Computed values

| formula | space group | system | functional | remark | result | lab value |
|---|---|---|---|---|---|---|
| MgSnTe2 (magnesium tin telluride) | P3m1, #156 | - | SevenNet-l3i5 (machine-learned potential) | - | formation energy -0.5 eV/atom | - |
| AlGa2N2P | P3m1, #156 | (11-20) plane strained biaxially by -1% | LAK | - | density of states within about 0.2 eV of the Fermi level 0.041 states/eV per atom | - |
| Cu3MoAs2 | P-4m2 | - | PBEsol+DMFT | - | largest lasting moment of a d shell in the paramagnet 0.195 μB; largest instantaneous moment of a d shell 1.772 μB; mass enhancement of the quasiparticles 1.096 | - |
| TiNbGe (titanium niobium germanide) | P-62m, #189 | - | LDA | - | calculated band gap 0.0 eV | - |
| CaMg3Ta2N6 (calcium magnesium tantalum nitride) | P1, #1 | - | HISS+SOC | - | calculated band gap 4.7 eV | - |
| Ir5Co3 | P4/mmm | - | HISS | doubtful: the cell isn't fully relaxed | density of states within about 0.2 eV of the Fermi level 0.478 states/eV per atom; spin polarisation near the Fermi level -27.58 %; largest spin moment on one atom 2.505 μB | - |
| Lu2NS | P6_3/mmc, #194 | - | HSE06 | - | density of states within about 0.2 eV of the Fermi level 0.282 states/eV per atom | - |
| 1T-HfSe2 | P-3m1 | -0.75% biaxial strain in the (0001) plane | HSE06+D3(BJ) | - | calculated band gap 1.0 eV | unstrained HfSe2 (P-3m1): band gap 1.24 eV (300 K, transmittance and thermoreflectance) |
| Na2ZnO2 (sodium zinc oxide) | I4/mmm, #139 | - | r²SCAN | - | mean electron effective mass 0.53 m_e | - |
| YIn2GaN4 (yttrium indium gallium nitride) | Pm, #6 | - | PBEsol | - | transverse speed of sound in a polycrystal 2.761 km/s; elastic Debye temperature 375.6 K | - |
| ordered Ga0.25Al0.75N | Cm, #8 | - | r²SCAN | - | volume 11 Å³/atom | - |
| CdThF6 (cadmium thorium fluoride) | Fm-3m, #225 | - | PET-MAD-S 1.6 (machine-learned potential) | without LO-TO splitting | highest zone-center phonon frequency 611 cm-1 | - |
| Sc-Zn compound ScZn2 | P-62m, #189 | - | PBEsol | without LO-TO splitting | highest zone-center phonon frequency 245 cm-1 | - |
| Ta2WN3 | Amm2 | - | SevenNet-0 (machine-learned potential) | - | bulk modulus 332 GPa | - |
| Ti-V-Ga compound TiV2Ga3 | Cmmm, #65 | uniaxial [010] strain of +2.4%, laterally clamped | HSE06 | without LO-TO splitting | highest zone-center phonon frequency 317 cm-1 | - |
| Ti-Fe compound Ti4Fe | I4/m, #87 | (001) plane strained biaxially by +1.6% | HSE06 | - | volume 16 Å³/atom | - |
| Y4AgAl3 | Pmmm | - | PET-OMAD-S (machine-learned potential) | without LO-TO splitting | highest zone-center phonon frequency 264 cm-1 | - |
| WC-type MoN | - | - | HSE12s | - | density of states within about 0.4 eV of the Fermi level 0.450 states/eV per atom | - |
| FrLiCuPo2 | I-4m2 | - | PBEsol | without LO-TO splitting | highest zone-center phonon frequency 343 cm-1 | - |
| Cu3Au-type Mn3Ge | - | (001) plane strained biaxially by +2% | r²SCAN | - | density 7.126 g/cm³; mean distance to the nearest neighbour 2.679 Å; shortest distance from Ge to its first shell of neighbours 2.679 Å; longest distance from Ge to its first shell of neighbours 2.729 Å; strain normal to the (001) plane -1.747 % | - |
| ZnHgO2 | C2/c | -4.5% biaxial strain in the (001) plane, other dimensions held | PBEsol | - | lowest optical phonon at the zone centre (negative if imaginary) 39.92 cm⁻¹ | - |
| HfZr2Se6 (hafnium zirconium selenide) | R-3, #148 | - | revTPSS | - | calculated band gap 0.4 eV | - |
| BaPbWO6 (barium lead tungsten oxide) | P312, #149 | at 4 gigapascals | r²SCAN | - | lattice constant a 5.507 Å; lattice constant c 5.359 Å; density 7.365 g/cm³; mean distance to the nearest neighbour 2.031 Å; shortest distance from O to its first shell of neighbours 1.922 Å; longest distance from O to its first shell of neighbours 2.151 Å | - |
| Nb-Mo-Pt compound Nb6MoPt | Pm-3, #200 | - | PBEsol | - | formation energy -0.2 eV/atom | - |
| fcc Ir | Fm-3m, #225 | -0.8% [110] uniaxial strain | r²SCAN | - | density 22.57 g/cm³; mean distance to the nearest neighbour 2.696 Å; shortest distance from Ir to its first shell of neighbours 2.696 Å; longest distance from Ir to its first shell of neighbours 2.720 Å; mean transverse strain 0.184 % | unstrained Ir (Fm-3m): density 22.5 g/cm³ (given as specific gravity) |
| Zr2Te4SeS | Pm | - | r2SCAN+D3(BJ) | - | density 6.165 g/cm³; mean distance to the nearest neighbour 2.690 Å; lattice constant a 5.627 Å; lattice constant b 3.881 Å; lattice constant c 10.07 Å; β of the conventional cell 99.92 ° | - |
| Sr-Pd-In compound SrPd2In | P6_3/mmc, #194 | - | r2SCAN-L | - | density of states within about 0.2 eV of the Fermi level 0.478 states/eV per atom | - |
| KSr2O6I | R-3 | - | optB86b-vdW | doubtful: it includes the strain energy of another functional's geometry | formation energy -2.0 eV/atom | - |
| Ti2W5 | R-3m | - | PET-OMAD-S (machine-learned potential) | - | lowest optical phonon at the zone centre (negative if imaginary) 114.3 cm⁻¹ | - |
| BaPt4Cd | F-43m | on the lattice of BaPt4In | r²SCAN | without LO-TO splitting | highest zone-center phonon frequency 191 cm-1 | - |
| Sn4AuCuMg2Ba4 | Imm2, #44 | - | PBEsol | without LO-TO splitting | highest zone-center phonon frequency 271 cm-1 | - |
| Au2CdSiSe2Te2 | Fmm2 | - | PET-MAD-S 1.6+D3(BJ) (machine-learned potential) | without LO-TO splitting | highest zone-center phonon frequency 363 cm-1 | - |